{"compound": "scandium yttrium nitride (Sc2YN3)", "space_group": "Immm", "method": "GGA-PBE", "formation energy [eV/atom]": -1.80}
{"compound": "intermetallic Au3In2", "space_group": "P-3m1", "system": "(0001) biaxial strain, ε = -2.4%", "method": "PET-MAD-S 1.6 (machine-learned potential)", "total energy per atom referenced to zero strain [meV per atom]": 8.963, "mean biaxial stress (tension positive) [GPa]": -2.704}
{"compound": "hafnium niobium carbide (Hf2NbC3)", "space_group": "P-3m1", "method": "GGA-PBE", "density [g/cm³]": 11.09, "mean nearest-neighbour distance [angstrom]": 2.287, "cell parameter a [angstrom]": 3.248, "lattice parameter c [angstrom]": 7.963, "average Hf-site bond length (6 nearest neighbors) [angstrom]": 2.314}
{"compound": "LaCrAsS", "space_group": "P4/nmm", "method": "HSE03", "computed electronic band gap [eV]": 0.00}
{"compound": "magnesium mercury oxide (Mg4Hg3O7)", "space_group": "R-3m", "method": "GGA-PBE", "V/N [Å3/atom]": 11.8}
{"compound": "germanium difluoride", "space_group": "Pnma", "system": "[010] axis strained uniaxially by +1.5%", "method": "rev-vdW-DF2", "V/N [Å3/atom]": 16.1, "observed": "unstrained GeF2 (P212121): volume = 16.73 Å³/atom (diffraction)"}
{"compound": "InScGaAlS6", "space_group": "R3", "method": "SevenNet-0 (machine-learned potential)", "minimum optical phonon frequency ω_min at the Γ point (imaginary modes negative) [1/cm]": 64.46}
{"compound": "ZrSnS3Se", "space_group": "P3m1", "method": "PBE+D3(BJ)", "density [g/cm³]": 4.653, "mean nearest-neighbour distance [angstrom]": 2.588, "cell parameter a [angstrom]": 3.675, "lattice parameter c [angstrom]": 11.75, "average Zr-site bond length (6 nearest neighbors) [angstrom]": 2.616}
{"compound": "NaCl-type barium selenide", "method": "PET-OMat-S+D3(BJ) (machine-learned potential)", "V/N [Å3/atom]": 36.1, "observed": "volume = 35.94 Å³/atom (diffraction)"}
{"compound": "W3S5Te", "system": "sheet", "method": "GGA-PBEsol", "remark": "doubtful", "E_vac − E_CBM [eV]": 3.34}
{"compound": "indium gallium sulfide (InGaS2)", "space_group": "R3m", "method": "PBE+D3(BJ)", "density [g/cm³]": 4.358, "mean nearest-neighbour distance [angstrom]": 2.442, "cell parameter a [angstrom]": 3.726, "lattice parameter c [angstrom]": 23.65, "average S-site bond length (3 nearest neighbors) [angstrom]": 2.442}
{"compound": "lead titanium tin oxide (Pb2TiSnO6)", "space_group": "P4/mmm", "method": "MACE-MPA-0 (machine-learned potential)", "V/N [Å3/atom]": 13.2}
{"compound": "boron antimonide", "space_group": "P-6m2", "method": "PBE+D2", "remark": "without LO-TO splitting", "maximum zone-center phonon frequency (no LO-TO splitting) [1/cm]": 720}
{"compound": "potassium tetrachloropalladate(II)", "space_group": "P4/mmm", "method": "GGA-PBEsol", "V/N [Å3/atom]": 28.5, "observed": "volume = 28.77 Å³/atom (diffraction)"}
{"compound": "ScAlO3", "space_group": "R3m", "method": "PBE+D3(BJ)", "remark": "without LO-TO splitting", "maximum zone-center phonon frequency (no LO-TO splitting) [1/cm]": 743}
{"compound": "scandium gallium aluminum nitride (Sc2GaAlN4)", "space_group": "Imm2", "system": "[010] axis strained uniaxially by +1%", "method": "GGA-PBEsol", "maximum first-shell bond length around scandium [angstrom]": 2.278, "mean strain normal to the load axis [%]": -0.250}
{"compound": "Cd4SeTe3", "space_group": "I-42m", "method": "PET-MAD-S 1.6 (machine-learned potential)", "V/N [Å3/atom]": 33.6}
{"compound": "Zn2STe", "space_group": "P-4m2", "method": "LDA+U", "V/N [Å3/atom]": 21.9}
{"compound": "gallium indium nitride (GaIn3N4)", "space_group": "P3m1", "method": "GGA-PBE", "density [g/cm³]": 6.498, "mean nearest-neighbour distance [angstrom]": 2.098, "cell parameter a [angstrom]": 3.493, "lattice parameter c [angstrom]": 11.37, "average In-site bond length (4 nearest neighbors) [angstrom]": 2.164}
{"compound": "Cs2CuAsI6", "space_group": "Fm-3m", "method": "GGA-PBE", "V/N [Å3/atom]": 39.1}
{"compound": "rocksalt cesium chloride", "method": "PBE+D3(BJ)", "computed minimum direct energy gap [eV]": 5.092, "observed": "CsCl (Pm-3m): band gap = 8.1 eV"}
{"compound": "LiPb2ReO6", "space_group": "Fm-3m", "method": "GGA-PBEsol", "electron effective mass m* [m_0]": 0.67}
{"compound": "vanadium tungsten silicide (VWSi4)", "space_group": "Cmmm", "system": "[100] axis strained uniaxially by -0.5%", "method": "GGA-PBEsol", "V/N [Å3/atom]": 12.9}
{"compound": "wurtzite silicon carbide", "system": "(0001) biaxial strain, ε = -1.5%", "method": "r²SCAN", "strain perpendicular to the (0001) plane [%]": 0.267}
{"compound": "rocksalt scandium nitride", "method": "GGA-PBE", "remark": "without LO-TO splitting", "maximum zone-center phonon frequency (no LO-TO splitting) [1/cm]": 283, "observed": "ScN (Fm-3m): highest zone-centre phonon = 340.7 cm⁻¹ (film, spectroscopic ellipsometry)"}
{"compound": "EuAl4", "space_group": "I4/mmm", "method": "r²SCAN+rVV10", "magnetic moment per atom [Bohr magnetons per atom]": 1.41, "observed": "saturation moment per atom = 1.4 μB (tetragonal BaAl4-type, single crystal, 1.8 K, magnetisation isotherms up to 7 T)"}
{"compound": "simple cubic bismuth", "method": "PET-OMat-S (machine-learned potential)", "V/N [Å3/atom]": 35.3, "observed": "Bi (R-3m): volume = 35.38 Å³/atom (diffraction)"}
{"compound": "CdSe", "space_group": "Fm-3m", "method": "GGA-PBE", "average Fermi velocity [10⁵ m/s]": 4.315}
{"compound": "Ga2Al2AsN3", "space_group": "Fmm2", "method": "PET-OMat-S (machine-learned potential)", "V/N [Å3/atom]": 13.7}
{"compound": "tungsten molybdenum carbide (WMoC)", "space_group": "R3m", "method": "r²SCAN", "formation energy [eV/atom]": -0.04}
{"compound": "niobium tungsten molybdenum sulfide (NbWMo2S8)", "space_group": "P-6m2", "system": "under 0.5 GPa pressure", "method": "PBE+D3(BJ)", "V/N [Å3/atom]": 17.4}
{"compound": "tantalum pentoxide", "space_group": "Cmmm", "system": "[010] axis strained uniaxially by -2%", "method": "GGA-PBE", "maximum first-shell bond length around tantalum [angstrom]": 2.184, "mean strain normal to the load axis [%]": 0.565}